Computed values

When LaSi2 (I41/amd) is measured, the formation enthalpy is -183 kJ/mol (298 K). We ran vdW-DF2 on α-ThSi2-type LaSi2 (I4_1/amd) and found that its E_form is -0.4 eV/atom.
Experimentally, B4C (R-3m) has a formation enthalpy of -17.1 kcal/mol (298 K). When rhombohedral B4C (R-3m) is calculated with PET-OMATPES (a learned potential that was trained on r2SCAN), at its own relaxed structure and not DFT's, the E_form is 0.0 eV/atom.
We ran vdW-DF2 on BaLa2In2S7 (Pbam) and found that its E_form is -1.7 eV/atom.
When EuRu4Sb12 (Im-3) is calculated with LDA, the E_form is -0.3 eV/atom.
We ran PBE on Na2In2GeS6 (Cc) and found that its E_form is -0.8 eV/atom.
When BaGa4Se7 (Pc) is calculated with rev-vdW-DF2, the E_form is -0.9 eV/atom.
Experiment gives Os2Si3 (Pbcn) a formation enthalpy of -49.5 kcal/mol (298 K). We ran PBE on Os2Si3 (Pbcn) and found that its E_form is -0.4 eV/atom.
We ran r2SCAN+D3 on BaSn5 (P6/mmm) and found that its E_form is -0.3 eV/atom.
When K2ReH9 (P-62m) is calculated with revPBE+D3, the E_form is -0.3 eV/atom.
When Na2SrGeS4 (R3c) is calculated with HSE06, the E_form is -1.3 eV/atom.
We ran revPBE+D3 on SrGa2S4 (Fddd) and found that its E_form is -1.3 eV/atom.
When L21 Rh2MnSn is calculated with LDA, the E_form is -0.3 eV/atom.
Experimentally, IrSb3 (Im-3) has a formation enthalpy of -182 kJ/mol, or -0.4716 eV/atom (powder, high-temperature direct synthesis calorimetry). When skutterudite IrSb3 is calculated with r2SCAN+rVV10, the E_form is -0.4 eV/atom.
Experimentally, Tl6SeI4 (P4/mnc) has a formation enthalpy of -0.5745 eV/atom (298 K, EMF). When Tl6SeI4 (P4/mnc) is calculated with PBE, the E_form is -0.6 eV/atom.
Measurements on IrAl (Pm-3m) find a formation enthalpy of -185 kJ/mol (give or take 0.018, by direct synthesis calorimetry). We ran B3LYP on CsCl-type IrAl and found that its E_form is -1.2 eV/atom.
When chalcopyrite AgAlTe2 is calculated with PBE, the E_form is -0.4 eV/atom.
We ran r2SCAN+D3 on CsYZnSe3 (Cmcm) and found that its E_form is -1.7 eV/atom.
Experimentally, YbAs (Fm-3m) has a formation enthalpy of -61.8 kcal/mol (NaCl structure). When rock-salt YbAs is calculated with optB88-vdW, the E_form is -1.2 eV/atom.
We ran PET-OMATPES (a learned potential that was trained on r2SCAN), at its own relaxed structure and not DFT's on L12 PdCu3 (Pm-3m) and found that its E_form is -0.1 eV/atom.
When GdSi (Pnma) is calculated with rev-vdW-DF2, the E_form is -0.8 eV/atom.
When BiO(IO3) (Pca21) is calculated with RPBE, the E_form is -0.6 eV/atom.
Measurements on Nb3Al (Pm-3n) find a formation enthalpy of -77 kJ/mol, or -0.2 eV/atom (powder, 298 K, Knudsen effusion vapour pressure). When A15 Nb3Al (Pm-3n) is calculated with r2SCAN-L, the E_form is -0.2 eV/atom.
When CeNiC2 (Amm2) is calculated with PBE, the E_form is -0.2 eV/atom.
In the lab, MgCr2O4 (Fd-3m) shows a formation enthalpy of -426.3 kcal/mol (298 K). We ran r2SCAN0 on CaTi2O4-type MgCr2O4 and found that its E_form is -2.7 eV/atom.